Computed values

DFT (r2SCAN) predicts that triclinic YAl$_{31}$C$_{16}$Se$_8$S$_8$ [P1] has a net magnetization of 0.00 μB/atom.
DFT (r2SCAN) predicts that CuAgBe4 [F-43m] has a volume of 9.8 Å³/atom.
r2SCAN+rVV10 gives the (102) face of tetragonal Ga$_4$GeSb$_2$Se [I$\bar{4}$2m] a surface energy γ of 0.70 J/m^2.
DFT (r2SCAN) gives a neutral Mn vacancy in Mn2Pt6B [Fm-3m] a vacancy-induced change in total magnetic moment of -4.8 μ_B.
DFT (r2SCAN) predicts that BaPuO3 [Pnma] (remark: the magnetic order is undecided) has a maximum on-site magnetic moment of 3.56 μ_B, a μ$_{0M}$ of 0.55 T and an energetic preference for ferromagnetism over the lowest-lying alternative ordering of 0.0 meV per magnetic atom.
DFT (r2SCAN) predicts that tetragonal Sc$_4$Te$_4$Se [I4/m] has a volume of 26.6 Å³/atom.
DFT (r2SCAN) predicts that the (201) face of cubic BaPdSi [P2$_1$3] has an E$_{vac}$ − E$_F$ of 3.01 eV.
DFT (r2SCAN) gives the (112) face of tetragonal TiBe$_8$Sn$_7$As$_{16}$ [I$\bar{4}$] a surface energy γ of 0.92 J/m^2.
DFT (r2SCAN) gives the (210) face of cubic ZrRh$_3$B [Pm$\bar{3}$m] an E$_{vac}$ − E$_F$ of 4.03 eV.
r2SCAN+rVV10 gives monoclinic Ag$_8$Cd$_4$TiSi$_3$Te$_8$Se$_8$ [C2] a net magnetization of 0.00 μB/atom.
r2SCAN+rVV10 gives the (11$\bar{2}$1) face of hexagonal Sc$_5$CuIn$_3$ [P6$_3$/mcm] a surface energy γ of 1.52 J/m^2.
r2SCAN+rVV10 predicts that tetragonal ordered PtSe$_{0.25}$S$_{0.75}$ [P$\bar{4}$m2] has a B$_0$ of 142 GPa.
DFT (LDA) predicts that tetragonal Cu$_4$Hg$_8$Ga$_3$RhS$_{16}$ [I$\bar{4}$] (compare: elements) has a V$_0$ (LDA) of 20.74 Å³/atom, an energy of formation ΔE$_f$ (DFT-LDA) of -0.346 eV per atom and a largest atomic magnetic moment in the local density approximation of 0.00 μ_B.
r2SCAN+rVV10 gives monoclinic MnSbSe$_4$ [C2/m] a volume of 23.9 Å³/atom.
DFT (r2SCAN) gives orthorhombic Rh$_2$Sn [Pnma] a B$_0$ of 198 GPa.
DFT (r2SCAN) predicts that Co2N [P4/mmm] has an E$_f$ of 0.18 eV per atom.
DFT (r2SCAN) gives TlIn3Al8P12 [P1] an E$_f$ of -0.57 eV per atom.
In the lab, CoSb3 (Im-3) shows a volume of 23.69 Å³/atom (diffraction). r2SCAN+rVV10 predicts that CoSb3 [Im-3] (no spin) has a volume of 22.9 Å³/atom.
DFT (r2SCAN) gives orthorhombic Ho$_2$Co$_2$Ga [Immm] (remark: 4f moments left out) a maximum on-site magnetic moment of 1.46 μ_B, a μ$_{0M}$ of 0.30 T, an abs(P(E$_F$)) of 8 % and an energetic preference for ferromagnetism over the lowest-lying alternative ordering of 12 meV per magnetic atom.
DD-r2SCANH with spin-orbit coupling gives monoclinic potassium digermanate [C2/c] a computed band gap of 7.20 eV.
Measurements on Li2HfO3 (C2/c) find a formation enthalpy of -1774 kJ/mol, or -3.0644 eV/atom (monoclinic, 298 K). r2SCAN+rVV10 gives monoclinic lithium hafnate [C2/c] an E$_f$ of -3.04 eV per atom.
When CrB (Cmcm) is measured, the work function is 3.03 eV (298 K). DFT (r2SCAN) predicts that the (131) face of orthorhombic chromium monoboride [Cmcm] has an E$_{vac}$ − E$_F$ of 4.20 eV.
r2SCAN+rVV10 gives CdAs2 [I4122] (temperature: 300) a lattice thermal conductivity along [001] at 300 K obtained by solving the BTE with r2SCAN force constants of 5.51 W/(m·K).
DFT (r2SCAN) predicts that rhombohedral Nb$_4$Ru [R$\bar{3}$m] has an E$_f$ of -0.20 eV per atom.
optB86b-vdW predicts that tetragonal Ti$_3$Te$_2$ [I4/mmm] has an E$_f$ of -0.55 eV per atom.
r2SCAN+rVV10 gives cubic Zr$_6$Co$_{23}$ [Fm$\bar{3}$m] a maximum on-site magnetic moment of 2.14 μ_B, a μ$_{0M}$ of 1.03 T, an abs(P(E$_F$)) of 23 % and an energetic preference for ferromagnetism over the lowest-lying alternative ordering of 54 meV per magnetic atom.
DFT (r2SCAN) predicts that triclinic Zr$_{48}$TiSi$_{15}$ [P1] has a density of 6.05 g cm⁻³, a formation energy with respect to competing phases of 39 meV/atom, an energy of cohesion of 5.98 eV per atom and a D(E$_F$) of 0.95 per eV per atom.
DFT (r2SCAN) predicts that rhombohedral Na$_2$CaSi$_4$ [R$\bar{3}$m] has a density of 1.92 g cm⁻³, a formation energy with respect to competing phases of 41 meV/atom, an energy of cohesion of 3.46 eV per atom and a D(E$_F$) of 0.11 per eV per atom.
hybrid DFT (HSE06) predicts that a neutral O monovacancy (VO) in trigonal Mg$_3$Nb$_6$O$_{11}$ [P$\bar{3}$m1] has a vacancy-induced change in total magnetic moment of 0.00 μ_B.
DFT (r2SCAN) predicts that trigonal praseodymium oxysulfide [P$\bar{3}$m1] has a B$_0$ of 112 GPa.
RPBE gives the (113) face of orthorhombic Ce$_2$CoCuGe$_4$ [Amm2] a RPBE molecular adsorption energy of CO$_2$ of -0.55 eV.
DFT (r2SCAN) gives hexagonal Hf$_3$Pd$_3$Al$_2$ [P6$_3$/mcm] a volume of 17.4 Å³/atom.